First-principles data

In the lab, Ba2Sb2Zn (Ibam) shows a volume of 35.37 Å³/atom (200 K, diffraction). Calculations on Ba2Sb2Zn (space group Ibam) with DFT (PBE) yield a volume per atom of 36 Å³ per atom.

With MACE-MPA-0 (machine-learned potential), we obtain for ordered Mg0.5Zn0.5O (space group Pmn21) (uniaxial strain ε = -3% along [010]) an elastic strain energy of 4.203 meV per atom and a uniaxial stress (tension positive) of -3.549 GPa.

Calculations on As2Ba2Pb (space group Cmc21) with MACE-MPA-0 (machine-learned potential) (remark: without LO-TO splitting) yield a top zone-centre optical mode of 144 cm^-1.

Calculations on Co6Pd (space group P-3m1) with DFT (PBEsol) yield a DOS within ~0.4 eV of EF of 0.960 states/eV per atom, a near-EF spin polarization of -52.59 % and a maximum spin magnetic moment on a single atom of 1.719 μB.

With DFT (PBE), we obtain for BiNbO6Sn2 (space group P4/mmm) a DOS within ~0.2 eV of EF of 0.232 states/eV per atom.

With PBE0@PBE, we obtain for Cd3SeTe2 (space group I-4m2) ((001) in-plane biaxial strain of +1.6%) (remark: doubtful: the k-mesh, or the interpolation on it, may be too coarse) a calculated minimum direct band gap of 1.891 eV.

Calculations on Pb2Pd2Yb (space group I4/mmm) (at 3 GPa) with r2SCAN meta-GGA yield a DOS within ~0.2 eV of EF of 0.412 states/eV per atom.

Measurements on AlFeO3 (orthorhombic, Pna21) find a saturation moment per atom of 0.08 μB (powder, approximate, spontaneous magnetization per Fe). Calculations on AlFeO3 (space group R32) with HSE06 hybrid DFT (remark: not the ground state) yield a magnetization M of 1.0 μ_B/atom.

Calculations on ordered K0.5Cs0.5Cl0.5I0.5 (space group P4/mmm) (at 2 GPa) with DFT (PBE) (remark: doubtful) yield an orientationally averaged effective hole mass (harmonic average) of 0.807 mₑ.

With DFT (PBEsol), we obtain for a sheet of WSeTe (+2.4% biaxial strain in its plane) an electron affinity χ of 3.9 eV.

With RPBE, we obtain for a sheet of SnO (+0.8% uniaxial strain in its plane, at right angles to a shortest lattice vector) a calculated bandgap of 2.9 eV.

With DFT (PBEsol), we obtain for AlIn2N3 (space group Cmc21) (uniaxial strain ε = -2% along [010]) an elastic strain energy of 3.485 meV per atom and a uniaxial stress (tension positive) of -3.849 GPa.

Calculations on Na2Y2V3O10 (space group I4/mmm) with PBE+U yield a formation energy of -2.8 eV per atom.

With PET-OMat-S (machine-learned potential), we obtain for BaHfO6Ti2 (space group R3) a min. optical phonon freq. at Γ (imag. as negative) of 94.57 cm^-1.

Calculations on CsPbCl2Br (space group P4/mmm) (-2.4% biaxial strain in the (100) plane) with DFT (PBE) yield an elastic strain energy of 8.077 meV per atom and a mean biaxial stress (tension positive) of -1.433 GPa.

In experiments on In0.5Ga0.5As (alloy, F-43m), the band gap is 0.72 eV (polycrystal, 300 K, direct, n = 5e16 to 2.5e18 cm-3, photoconductivity). With r2SCAN meta-GGA, we obtain for CuAu-I ordered In0.5Ga0.5As (space group P-4m2) a calculated bandgap of 0.3 eV.

With DFT-LDA, we obtain for BGeMn2 (space group Pmn21) (remark: doubtful: it includes the strain energy of another functional's geometry) a formation energy of 0.0 eV per atom.

With PET-OMAD-S (machine-learned potential), we obtain for Cd4Hg2SSe5 (space group P3m1) an elastic stiffness coefficient c44 of 12.32 GPa, a ν_VRH of 0.376, an aggregate compressional wave velocity VP of 3.329 km s⁻¹, a speed of sound (shear waves, polycrystal) of 1.484 km s⁻¹ and an elastic Debye temperature θD of 164.6 K.

Experiment gives ScAlO3 (Pnma) a volume of 9.30 Å³/atom (293 K, diffraction). Calculations on scandium aluminate (space group I4/mcm) with DFT-LDA yield a volume per atom of 9 Å³ per atom.

With DFT (PBEsol), we obtain for cadmium sulphide (space group P63mc) (under uniaxial strain of +1.5% in the [0001] direction, other dimensions fixed) an elastic strain energy of 1.435 meV per atom and a uniaxial stress (tension positive) of 1.449 GPa.

Calculations on ordered Ge0.75Sn0.25 (space group Cmmm) with DFT (PBEsol) yield a min. optical phonon freq. at Γ (imag. as negative) of 45.24 cm^-1.

Calculations on Ag3Cd (space group P63/mmc) (uniaxial strain ε = -0.75% along [0001]) with MACE-MPA-0 (machine-learned potential) yield a volume per atom of 19 Å³ per atom.

When unstrained Cr2SiO4 (Fddd) is measured, the volume is 10.89 Å³/atom (diffraction). With DFT (PBE), we obtain for chromium(II) orthosilicate (space group Fddd) (uniaxial strain ε = -1.5% along [001]) a volume per atom of 11 Å³ per atom.

Calculations on ordered Sn0.5Si0.5AlO3 (space group R3) (using the SnAl2GeO6 cell parameters) with DFT (PBEsol) yield a mean nearest-neighbour distance of 1.897 Å and an average distance from the Si site to its 6 nearest neighbors of 1.842 Å.